How well do first-principles methods describe YPdTl (P-62m)?

Lattice constant a: calculated: r2SCAN 7.735 Å | expt.: 7.748 Å (diffraction)
Lattice constant c: calculated: r2SCAN 3.862 Å | expt.: 3.751 Å (Fe2P type)
Volume: calculated: PBE 22.65 Å³/atom; PBEsol 21.57 Å³/atom; r2SCAN 22.15 Å³/atom; PET-MAD-S 1.6 (machine-learned potential) 22.23 Å³/atom | expt.: 21.67 Å³/atom (diffraction)